Calculated properties

Q: What does BEEF-vdW against the same mixture give for Si<sub>2</sub>(CN<sub>2</sub>)N<sub>2</sub> (Aea2, No. 41) (compare: mixture)?
A: The formation energy from competing phases (BEEF-vdW) is 101 meV/atom.

Task: estimate the PET-MAD (on structures that it relaxed, not DFT) result for a BaMg<sub>2</sub>Ag<sub>3</sub>(001) slab (I4/mmm, No. 139).
Answer: dissociative adsorption barrier of gas-phase NH<sub>3</sub> (MLIP, on MLIP-relaxed structures) 0.12 eV and NH<sub>3</sub> dissociation barrier from the adsorbed state, with energies and relaxed structures from a machine-learned interatomic potential 0.65 eV

Task: estimate the PBE result for BaAl<sub>2</sub> (Fd-3m, No. 227).
Answer: volume 26 A^3/atom

Task: estimate the HSE06 result for K<sub>2</sub>BeBr<sub>4</sub> (P2<sub>1</sub>/m, No. 11).
Answer: calculated bandgap 5.5 eV

Q: What does r2SCAN give for Ir7Al (Fm-3m)?
A: The density ρ is 20.19 g cm⁻³, the energy above the convex hull of competing phases is 11 meV/atom, the cohesive energy per atom is 6.93 eV per atom and the total density of states (TDOS) at E<sub>F</sub> is 0.64 per eV per atom.

Task: estimate the r2SCAN result for Ba<sub>2</sub>YTaO<sub>6</sub> (Fm-3m, No. 225).
Answer: density ρ 7.03 g cm⁻³, energy above the convex hull of competing phases -84 meV/atom and cohesive energy per atom 6.80 eV per atom

Q: What does vdW-DF-cx give for LaInI (P-3m1, No. 164)?
A: The density ρ is 5.91 g cm⁻³, the energy above the convex hull of competing phases is 6 meV/atom and the total density of states (TDOS) at E<sub>F</sub> is 0.07 per eV per atom.

Q: What does r2SCAN give for Lu<sub>2</sub>Be<sub>2</sub>SiO<sub>7</sub> (P-42<sub>1</sub>m, No. 113)?
A: The volume is 10 A^3/atom.

Q: What does HSE06 give for RbLiMgO<sub>2</sub> (I-4m2, No. 119)?
A: The calculated bandgap is 5.0 eV.

Q: What does VASP (PBEsol with hybrid band edges) give for 10^19.8 cm⁻³ Ga-doped germanium grown at a temperature of 820 °C (remark: in holes, at the solubility limit)?
A: The log10 of the maximum achievable doping in cm⁻³ is 20.60.

Q: What does RPBE give for a TiAuAl<sub>2</sub>(111) slab (P4/mmm, No. 123) (remark: on (111), nearest to Al)?
A: The RPBE dissociative adsorption energy of N<sub>2</sub> (adjacent fragments) is -2.53 eV.

Q: What does HSE06 give for BaMg<sub>2</sub>Sb<sub>2</sub> (P-3m1, No. 164)?
A: The calculated bandgap is 1.4 eV.

Task: estimate the DFT code (PBEsol) result for Si: the Si(001) surface with 3 F added, structure f2b136.
Answer: energy change from the start -1.94 eV

Task: estimate the PBEsol result for the Al electrode separated from the Si(110) substrate by 3 AlP planes.
Answer: base-10 logarithm of the density of mid-gap states 13.17 per eV and cm², interfacial separation energy 2.05 J/m2 and FLP factor S 0.12

Q: What does r2SCAN give for Bi2Sn3Se6 (Cmcm)?
A: The volume is 29 A^3/atom.

Q: What does VASP (PBEsol with hybrid band edges) give for SnO, doped with 10^17.5 cm⁻³ Tl, grown at 300 °C with anion share 1?
A: The log₁₀ of the free-hole density n<sub>h</sub> in cm⁻³ is 17.48, the acceptor level above the valence band maximum is 0.0606 eV and the chemical-potential supersaturation is -0.123 eV.

Task: estimate the r2SCAN+rVV10 result for a HgInGaS<sub>4</sub>(100) slab (I-4, No. 82).
Answer: electron affinity E<sub>ea</sub> calculated with a semilocal XC functional 5.29 eV and ionization potential (semilocal DFT) 7.06 eV

Task: estimate the r2SCAN result for ZrFe<sub>2</sub>CP (Cmcm, No. 63).
Answer: density ρ 6.74 g cm⁻³, energy above the convex hull of competing phases 53 meV/atom, cohesive energy per atom 5.78 eV per atom and total density of states (TDOS) at E<sub>F</sub> 0.53 per eV per atom

Task: estimate the r2SCAN+rVV10 result for PbSi<sub>2</sub>O<sub>6</sub> (P-31m, No. 162).
Answer: formation energy -2.3 eV per atom

Task: estimate the VASP (PBEsol) result for MoTe<sub>2</sub>:As (N_As = 10^18 cm⁻³, T<sub>growth</sub> = 650 °C, anion share = 0.3).
Answer: log₁₀ of the free-hole density n<sub>h</sub> in cm⁻³ 17.27, acceptor level above the valence band maximum 0.180 eV and chemical-potential supersaturation -0.250 eV

Q: What does HSE06 give for TlBiF<sub>8</sub> (P2<sub>1</sub>, No. 4)?
A: The calculated bandgap is 3.3 eV.

Task: estimate the r2SCAN result for YNpMg<sub>2</sub>Ni<sub>8</sub> (R3m, No. 160).
Answer: magnetic moment 0.2 Bohr magnetons per atom

Q: What does PBE give for the HO–Si(O)–Si–CCH surface dimer under −0.5% strain?
A: The strain plus steric repulsion energy is 0.83 eV per dimer and the ionisation energy is 4.55 eV.

Task: estimate the r2SCAN result for V<sub>4</sub>GaGe<sub>2</sub>Si (I4/mcm, No. 140).
Answer: highest magnetic moment on any atom 1.17 μB, magnetisation μ<sub>0M</sub> 0.00 T, Fermi-level spin polarization magnitude 0.0 % and ferromagnetic stabilization energy relative to the lowest competing magnetic order -35.8 meV per magnetic atom

In the lab, Cs2Te (Pnma) shows a band gap of 3.2 eV (p-type).
Task: estimate the HSE06 result for Cs2Te (Pnma).
Answer: calculated bandgap 2.6 eV

Task: estimate the r2SCAN+rVV10 result for a Zr<sub>8</sub>P<sub>9</sub>Se<sub>7</sub>(001) slab (P4mm, No. 99).
Answer: surface formation energy 0.3 J/m2

Experiment gives Pb3(AsO4)2 (P21/c) a volume of 15.04 Å³/atom (diffraction).
Q: What does r2SCAN give for Pb<sub>3</sub>(AsO<sub>4</sub>)<sub>2</sub> (C2, No. 5)?
A: The volume is 15 A^3/atom.

Task: estimate the DFT code (r2SCAN) result for GeO2, doped with 10^15 cm⁻³ In, grown at 950 °C with anion share 1 and 10^0 bar of hydrogen, annealed at 950 °C (remark: hydrogen from H2 or its compound with the anion, whichever gives it the lower chemical potential).
Answer: acceptor level above the valence band maximum 0.112 eV

Q: What does HSE06 give for RbNa2Ag3Sb2 (R-3m)?
A: The calculated minimum direct band gap is 0.98 eV.

Q: What does PBE give for KLa<sub>2</sub>Pa<sub>2</sub>As<sub>5</sub> (R-3m, No. 166)?
A: The calculated bandgap is 0.0 eV.

Q: What does our DFT code (PBEsol) give for GaN + 1 Si − 2 Ga (charge −2, config. 107934)?
A: The energy change from the start is -0.62 eV.

Q: What does DD-r2SCANH with spin-orbit coupling give for K<sub>2</sub>H<sub>2</sub>TeO<sub>5</sub> (P-1, No. 2)?
A: The smallest vertical gap relative to the band gap E<sub>g</sub>, both from DD-r2SCANH is 0.12 eV.